formula	space group	case	experiment	method	remark	highest Γ-point phonon frequency [cm-1]
Hf$_{2}$RhAu$_{3}$	P4mm, tetragonal	uniaxial [110] strain of +1%, laterally clamped	-	r2SCAN	without LO-TO splitting	166
InGa$_{3}$NP$_{2}$As	Pmm2, orthorhombic	-3% biaxial strain parallel to (001)	-	MACE-MPA-0 (machine-learned potential)	without LO-TO splitting	474
BaCu$_{2}$AsP	I4mm, tetragonal	-	-	PBEsol	without LO-TO splitting	272
TiTa$_{2}$B$_{4}$	Immm, orthorhombic	-	-	PBEsol	without LO-TO splitting	876
B$_{5}$N$_{2}$P$_{2}$As	R3m, rhombohedral	-	-	PBEsol	without LO-TO splitting	1088
AuBiOTe	P4/nmm, tetragonal	-	-	r2SCAN	without LO-TO splitting	361
ZrIrCu	Cmcm	-	-	HSE06	without LO-TO splitting	232
Ti$_{3}$C$_{2}$V	P6$_{3}$/mmc, hexagonal	-	-	HSE06	without LO-TO splitting	703
wurtzite boron phosphide	P6$_{3}$mc, hexagonal	+0.75% biaxial strain parallel to (11-20)	unstrained BP (zinc blende, F-43m): highest zone-centre phonon 794 cm⁻¹ (300 K, Raman scattering)	PET-OMAD-S (machine-learned potential)	without LO-TO splitting	783
TaNb$_{2}$TiC$_{4}$	P3m1, trigonal	-	-	PBEsol	without LO-TO splitting	696
Zn$_{4}$SSe$_{3}$	I-42m, tetragonal	uniaxial [001] strain of +2%, laterally clamped	-	r2SCAN	without LO-TO splitting	286
Ca$_{3}$Ag$_{2}$Cu	Cmmm, orthorhombic	-	-	PBEsol	without LO-TO splitting	185